Simulation summary

Q: What does r2SCAN give for monoclinic BaAl4O7 [C2/c] (temp. 300 K)?
A: The cubic forces at classical thermal displacements percent of harmonic is 14, the four phonon percent of heat carrying phonons scattering is 5 and the tunnelling percent of conductivity is 8.

Q: What does r2SCAN give for monoclinic TiSi2O6 [C2/c] (temp. 600 K)?
A: The frequency below which heat is carried in 100 nm grains (50%) is 123 cm-1 and the frequency below which heat is carried in 100 nm grains (90%) is 556 cm-1.

Experiment gives MoO3 (Pnma) a volume of 12.69 Å³/atom (diffraction).
Task: estimate the r2SCAN+rVV10 result for MoO3 [Pc].
Answer: volume 12.6 Å³ per atom

Task: estimate the r2SCAN+U and HSE06 result for trigonal Al2VF9 [P-3m1].
Answer: static dielectric constant 5.0

Task: estimate the r2SCAN result for rhombohedral B13C2 [R-3m] (remark: without LO-TO splitting).
Answer: highest zone-center phonon frequency 1573 cm⁻¹

Q: What does HSE06 + SOC give for electrons in PbS [Pm-3m]?
A: The Seebeck coefficient at 600 K (doping 1e+18 per cm³) is 71 μV/K, the Seebeck coefficient at 600 K (doping 1e+19 per cm³) is 71 μV/K, the Seebeck coefficient at 600 K (doping 1e+20 per cm³) is 69 μV/K and the Seebeck coefficient at 600 K (doping 1e+21 per cm³) is 1 μV/K.

Task: estimate the r2SCAN result for BaGaTeO6 [P-31c].
Answer: rms displacement at 298 K (O, c) 0.114 Å and rms displacement at 298 K (O, perpendicular to c) 0.103 Å

Task: estimate the r2SCAN + SOC result for holes in the valence band of dolomite-type BaTi(BO3)2.
Answer: Seebeck coefficient at 900 K (doping 1e+18 per cm³) 771 μV/K, Seebeck coefficient at 900 K (doping 1e+19 per cm³) 572 μV/K, Seebeck coefficient at 900 K (doping 1e+20 per cm³) 375 μV/K and Seebeck coefficient at 900 K (doping 1e+21 per cm³) 183 μV/K

When PuTe (Fm-3m) is measured, the volume is 29.09 Å³/atom (diffraction).
Q: What does r2SCAN+rVV10 give for rock-salt PuTe?
A: The volume is 31.1 Å³ per atom.

Q: What does HSE06 + SOC give for electrons as charge carriers in hexagonal Ba2Ge5Si3O18 [P-6]?
A: The Seebeck coefficient at 300 K (doping 1e+18 per cm³) is -398 μV/K, the Seebeck coefficient at 300 K (doping 1e+19 per cm³) is -208 μV/K and the Seebeck coefficient at 300 K (doping 1e+20 per cm³) is -66 μV/K.

Q: What does r2SCAN+rVV10 give for monoclinic Ba5CaTe6 [C2/m]?
A: The mean phonon frequency (Ba) is 83 cm-1, the mean phonon frequency (Ca) is 128 cm-1 and the mean phonon frequency (Te) is 83 cm-1.

Task: estimate the r2SCAN result for trigonal Mg3Ta6O11 [P-3m1] (temp. 300 K).
Answer: lattice thermal conductivity (a) 19 W/(m K), lattice thermal conductivity (b) 19 W/(m K) and lattice thermal conductivity (c) 15 W/(m K)

Task: estimate the r2SCAN+U and HSE06 result for trigonal BiCrTeO6 [P-31c].
Answer: electronic permittivity 4.73, ionic permittivity 17.3, refractive index 2.18, birefringence 0.051, reflectance below the gap 0.137 and electronic polarisability 15.3 Å³ per formula unit

Task: estimate the r2SCAN result for monoclinic Y4N2Te2S [C2/m].
Answer: highest polar longitudinal frequency 671 cm-1

Q: What does r2SCAN + SOC give for rhombohedral MgSnTe2 [R-3m] (remark: The undoped crystal's own electrons and holes change the coefficient by 10 μV/K or more up to 10¹⁹ per cm³ at 300 K, up to 10²⁰ at 600 K and up to 10²⁰ at 900 K, and the second set's often at heavier doping and lower temperature too. Those values, of which some even have their sign reversed, hang on the overlap, and on giving electrons and holes the same relaxation time. r2SCAN can close a real gap. HSE06 gives these bands no gap)?
A: The undoped Seebeck coefficient (300 K) is -63 μV/K, the undoped Seebeck coefficient (600 K) is -93 μV/K and the undoped Seebeck coefficient (900 K) is -104 μV/K.

Q: What does r2SCAN give for tetragonal ZnCoON [P4/nmm] (temp. 300 K)?
A: The median free path (heat carriers) is 86 nm, the median speed (heat carriers) is 2.8 km/s and the median lifetime (heat carriers) is 20 ps.